Formula, Space group, Case, Functional, Remark, Result, experiment
Co2Al5, P63/mmc, "titanium incorporated on the aluminum sublattice (next to 6 Al and 6 Co), substitution level 1/20", DFT-HSE06, -, density of states within about 0.4 eV of the Fermi energy 0.186 states/eV per atom, -
Zr6N5(110), C2/m, 13.9 Å thick, HISS, -, density of states within about 0.2 eV of the Fermi energy 0.344 states/eV per atom, -
LaCu2P2, Fmmm, -, MACE-MPA-0 (machine-learned potential), -, V/N 17.1 Å³ per atom, -
Cs2Li2HfSe4, C222, "barium incorporated on the cesium sublattice, substitution level 1/8", DFT-r2SCAN, -, net μ_spin per cell 1 μ_B; maximum spin magnetic moment on a single atom 0.182 μ_B, -
YScZnIn, P42/mmc, -, PET-OMat-S (machine-learned potential), -, Voigt–Reuss–Hill shear modulus 28.19 GPa; E_VRH 73.61 GPa; second-order elastic constant C11 121.5 GPa; second-order elastic constant C12 10.00 GPa; second-order elastic constant C13 57.31 GPa; second-order elastic constant C33 76.05 GPa, -
La2CrO6, C2/c, "sulfur incorporated on the oxygen sublattice (site 3 of 3), substitution level 1/24", r²SCAN+rVV10, -, substitution energy 3.53 eV, -
InCrO3, Pnma, -, r²SCAN+rVV10, not the ground state, maximum spin magnetic moment on a single atom 2.560 μ_B, "ordered moment = 2.5 μB (for Cr, at 1.5 K, by neutron diffraction, on a polycrystal)"
delafossite CuInO2, R-3m, "Zr substituting for Cu, 1 in 13", DFT-r2SCAN, -, substitution energy -0.72 eV, -